Computed values

rubidium gold hafnium sulfide (Rb2Au2HfS4) (space group C222) (on the lattice of Rb2Ag2HfS4) was studied in hybrid DFT (HSE06), where its calculated energy gap equals 1.8 eV.
Within hybrid DFT (HSE06), the Hf-Zr compound HfZr2 (space group I4/mmm) is found to have a calculated energy gap of 0.0 eV. Measurements on HfZr2 (phase not stated) find a band gap of 0 eV (a metal, no gap).
Within HSE12s, the Zr-Mo-Au compound Zr2MoAu (space group Fm-3m) is found to have a calculated energy gap of 0.0 eV.
InGaAl4N3P3 (space group Cm) (+3% uniaxial strain along [100]) was studied in r²SCAN0+SOC, where its calculated energy gap equals 1.7 eV.
Within hybrid DFT (HSE06), manganese chromium selenide (MnCr2Se4) (space group P-1) is found to have a calculated energy gap of 1.2 eV.
the La-Rh-Au compound La2RhAu (space group R3m) was studied in DFT (PBEsol), where its calculated energy gap equals 0.0 eV.
Within DFT (LDA), sodium copper carbide (NaCuC2) (space group P4/mmm) (-2% biaxial strain in the (110) plane) is found to have a calculated energy gap of 1.0 eV.
Within HISS+SOC, lithium scandium bromide (LiScBr4) (space group P2/m) is found to have a calculated energy gap of 4.1 eV.
Within hybrid DFT (HSE06), L10 MnNi (space group P4/mmm) (remark: doubtful: it relaxed to a cell whose proportions differ from the given one's by over 8%) is found to have a calculated energy gap of 0.0 eV. In experiments on MnNi (L1_0, P4/mmm), the band gap is 0 eV (a metal, no gap).
In5Al2As4P3 (space group R3m) (+4.5% shear strain between [1-100] and [0001]) was studied in hybrid DFT (HSE06), where its calculated energy gap equals 1.0 eV.
magnesium cadmium selenide (MgCd4Se5) (space group R3m) (+2.4% biaxial strain in the (0001) plane) was studied in hybrid DFT (HSE06), where its calculated energy gap equals 1.6 eV.
tin silicide (SnSi3) (space group Imm2) (+1.6% uniaxial strain along [001]) was studied in hybrid DFT (HSE06), where its calculated energy gap equals 0.6 eV.
Within DFT (r2SCAN), francium bismuth bromide (FrBiBr6) (space group R-3) (+2.25% biaxial strain in the (11-20) plane, other dimensions held) is found to have a calculated energy gap of 0.4 eV.
Cu2SiS2Te (space group Imm2) (at 4 GPa) was studied in TASK, where its calculated energy gap equals 1.2 eV.
Nb4Mo (space group I4/m) (+0.5% biaxial strain in the (001) plane) was studied in HSEsol, where its calculated energy gap equals 0.0 eV.
strontium pyrophosphate (space group C2/m) (+1.12% shear strain between [001] and [010]) was studied in hybrid DFT (HSE06), where its calculated energy gap equals 6.7 eV.
Within DFT (PBEsol), aluminum tin oxide (Al2Sn4O11) (space group P-1) is found to have a calculated energy gap of 1.4 eV.
barium rhodium arsenide (BaRh2As) (space group R-3m) (on the lattice of BaRh2Sb) was studied in hybrid DFT (HSE06), where its calculated energy gap equals 0.0 eV.
Li2CdSnSe4 (space group I-42m) was studied in vdW-DF-cx, where its calculated energy gap equals 1.1 eV. Experiment gives Li2CdSnSe4 (orthorhombic) a band gap of 2.2 eV.
MgHfSiO5 (space group Cc) (on the lattice of MgTiSiO5) was studied in hybrid DFT (HSE06), where its calculated energy gap equals 6.4 eV.
Within TPSSh, Sb2SSe2 (space group C2/m) is found to have a calculated energy gap of 0.3 eV. As measured, Sb2SSe2 (alloy, Pnma) has a band gap of 1.25 eV (nanostructure, optical absorption).
Within SCAN0, bct silicon (space group I4/mmm) is found to have a calculated energy gap of 1.5 eV. Experiment gives Si (phase not stated) a band gap of 1.12 eV (indirect, intrinsic).
Cd5SeTe4 (space group R3m) (on the lattice of Hg5SeTe4) was studied in HISS, where its calculated energy gap equals 1.6 eV. As measured, unstrained Cd5SeTe4 (alloy, F-43m) has a band gap of 1.43 eV (photoluminescence).
the Zn-In-Al compound ZnInAl3 (space group Cm) was studied in BEEF-vdW, where its calculated energy gap equals 0.0 eV.